Within r2SCAN, orthorhombic Rh2FeSi (space group No. 63) is found to have a volume of 13 Å³ per atom. Within r2SCAN, monoclinic Ag2P7 (space group No. 12) is found to have a volume of 20 Å³ per atom. Within r2SCAN, orthorhombic Sc6In5Al (space group No. 65) is found to have a volume of 22 Å³ per atom. rhombohedral Sc4PdCu2Al (space group No. 166) was studied in r2SCAN, where its volume equals 18 Å³ per atom. triclinic BaCu2SnSeS3 (space group No. 1) was studied in r²SCAN+rVV10, where its volume equals 24 Å³ per atom. Within r2SCAN, tetragonal Hf2ZnIn (space group No. 123) is found to have a volume of 20 Å³ per atom. Within r²SCAN+rVV10, tetragonal Sr2Pd3InSb4 (space group No. 115) is found to have a volume of 24 Å³ per atom. Sc8PdCu2 (space group C2/m) was studied in r2SCAN, where its volume equals 21 Å³ per atom. ZrPtSi (space group Pnma) was studied in r2SCAN, where its volume equals 16 Å³ per atom. When it is measured, the volume is 16.17 Å³/atom (295 K, diffraction). orthorhombic Ba3In3Sn8 (space group No. 71) was studied in r2SCAN, where its volume equals 32 Å³ per atom. rhombohedral Rb2BaOsO6 (space group No. 148) was studied in r2SCAN, where its volume equals 18 Å³ per atom. Within r²SCAN+rVV10, hexagonal ordered GaSe0.75S0.25 (space group No. 186) is found to have a volume of 24 Å³ per atom. Within r2SCAN, Pt2SnGe2 (space group C2/m) is found to have a volume of 19 Å³ per atom. Pd8Ga2B (space group C2/m) was studied in r2SCAN, where its volume equals 14 Å³ per atom. tetragonal CaLa2BiN (space group No. 123) was studied in r²SCAN+rVV10, where its volume equals 26 Å³ per atom. Within r2SCAN, monoclinic Pb2SnF8 (space group No. 12) is found to have a volume of 17 Å³ per atom. rhombohedral MnRh4Sn2 (space group No. 166) was studied in r2SCAN, where its volume equals 17 Å³ per atom. Within r2SCAN, MnPd2O6 (space group Pnnm) is found to have a volume of 10 Å³ per atom. Within r2SCAN, cubic CaLaPdZn (space group No. 216) is found to have a volume of 24 Å³ per atom. Within r²SCAN+rVV10, triclinic C12H14N4NiO6 (space group No. 2) is found to have a volume of 9 Å³ per atom. In experiments on it, the volume is 9.86 Å³/atom (298 K, diffraction). tetragonal Na2GdYO4 (space group No. 119) was studied in r2SCAN, where its volume equals 14 Å³ per atom. Ba2WS5 (space group I4mm) was studied in r²SCAN+rVV10, where its volume equals 27 Å³ per atom. Within r²SCAN+rVV10, triclinic C28H32Br2CuN8O2 (space group No. 2) is found to have a volume of 10 Å³ per atom. Within r2SCAN, tetragonal MgPdPt4Sb (space group No. 123) is found to have a volume of 17 Å³ per atom. tetragonal Mg2NiGa8 (space group No. 123) was studied in r2SCAN, where its volume equals 17 Å³ per atom. tetragonal NiCl2F2 (space group No. 127) was studied in r²SCAN+U+rVV10, where its volume equals 17 Å³ per atom. CaPdGe2 (space group Immm) was studied in r2SCAN, where its volume equals 20 Å³ per atom. tetragonal Ni5Cu2Ga (space group No. 139) was studied in r2SCAN, where its volume equals 11 Å³ per atom. Within r2SCAN, tetragonal MnCo2CuN (space group No. 123) is found to have a volume of 11 Å³ per atom. tetragonal Zr3Cu2Al (space group No. 123) was studied in r2SCAN, where its volume equals 18 Å³ per atom. tetragonal Ni11Ge2Se4 (space group No. 99) was studied in r²SCAN+rVV10, where its volume equals 14 Å³ per atom. Na2Rh2GeS6 (space group C2/m) was studied in r2SCAN, where its volume equals 19 Å³ per atom.